DFT results

LiYPb (F-43m) by r²SCAN -> formation enthalpy -0.47 eV per atom
Ba3CoO3I2 (P-6m2) by r2SCAN+U (remark: the magnetic order is undecided) -> maximum on-site magnetic moment 2.60 μB, magnetic polarization J 0.14 T, lowest energy among non-FM spin configurations, referenced to FM 0.0 meV per magnetic atom
rhombohedral Tl4(OCN)Cl3 (R3m, #160) by HSE -> calculated band-gap energy 3.24 eV
cubic BaCuP (P213, #198) by r2SCAN+rVV10 -> formation enthalpy -0.88 eV per atom
Cs2ThF6 (Fm-3m) by r2SCAN+rVV10 -> cell volume per atom 22.7 Å³/atom
rhombohedral Sc3In3TeO12 (R3, #146) by r²SCAN -> magnetic moment per atom 0.00 Bohr magnetons per atom
monoclinic LiAl(SO4)2 (Cm, #8) by r²SCAN -> cell volume per atom 11.9 Å³/atom
hexagonal LaF3 (P63/mmc, #194) by HSE -> calculated minimum direct band gap 9.48 eV, density 5.90 g cm⁻³ [lab value: LaF3 (P-3c1): band gap 9.7 eV, density 5.941 g/cm³ (single crystal)]
rhombohedral CsLiWO4 (R3, #146) by GGA-PBE -> density 4.27 g cm⁻³, energy above the lowest-energy combination of other phases -53 meV atom⁻¹, cohesive energy 5.61 eV per atom
PtI2 (P41212) by r2SCAN+rVV10 -> formation enthalpy -0.09 eV per atom [lab value: PtI2 (phase not stated): formation enthalpy -16.7 kJ/mol (298 K)]
tetragonal Co5B2P (I4/mcm, #140) by GGA-PBEsol -> density 8.16 g cm⁻³, N(E_F) 0.93 per eV per atom
monoclinic LuMg2NbN4 (C2/c, #15) by r²SCAN -> magnetic moment per atom 0.00 Bohr magnetons per atom
O'3-NaNiO2 (C2/m, #12) by r2SCAN+U -> maximum on-site magnetic moment 0.99 μB, magnetic polarization J 0.00 T, lowest energy among non-FM spin configurations, referenced to FM -4.3 meV per magnetic atom [lab value: ordered moment 1 μB (monoclinic Jahn-Teller distorted layered structure, powder, for Ni, neutron diffraction)]
hexagonal EuNi5 (P6/mmm, #191) by GGA-PBE -> density 8.76 g cm⁻³, energy above the lowest-energy combination of other phases -24 meV atom⁻¹, cohesive energy 4.46 eV per atom, N(E_F) 1.83 per eV per atom [lab value: density 8.96 g/cm³ (CaCu5 type, X-ray density from lattice constants)]
rhombohedral PBrCl4 (R3m, #160) by r2SCAN+D4 -> magnetic moment per atom 0.00 Bohr magnetons per atom
Na2MnTeO6 (R3) by r²SCAN -> maximum on-site magnetic moment 2.50 μB, magnetic polarization J 0.00 T, lowest energy among non-FM spin configurations, referenced to FM -2 meV per magnetic atom
rhombohedral MgAl2S4 (R3m, #160) by r²SCAN -> density 2.61 g cm⁻³, cohesive energy 4.31 eV per atom
orthorhombic FePO4 (Cmcm, #63) by r2SCAN+rVV10 -> maximum altermagnetic spin splitting 0.18 eV, mean altermagnetic band splitting 0.030 eV, E(lowest non-altermagnetic order) − E(lowest altermagnetic order) 8.6 meV per magnetic atom
KCuZrSe3 (Cmcm) by r²SCAN -> formation enthalpy -1.33 eV per atom
Ag2RuNbO6 (C2) by r²SCAN -> maximum on-site magnetic moment 1.48 μB, magnetic polarization J 0.00 T, lowest energy among non-FM spin configurations, referenced to FM -48 meV per magnetic atom
rhombohedral Li5NCl2 (R-3m, #166) by r²SCAN -> high-frequency dielectric constant ε_∞ (r2SCAN) 3.39
monoclinic MnI2·2H2O (C2/m, #12) by r2SCAN+rVV10 -> formation enthalpy -0.99 eV per atom [lab value: MnI2(H2O)2 (phase not stated): formation enthalpy -201.4 kcal/mol (298 K)]
Na5Fe2Cr3S10 (C2/m) by r²SCAN -> cell volume per atom 18.0 Å³/atom
BaInAlSe4 (I222) by r2SCAN+rVV10 -> density 4.75 g cm⁻³, energy above the lowest-energy combination of other phases 25 meV atom⁻¹, cohesive energy 4.13 eV per atom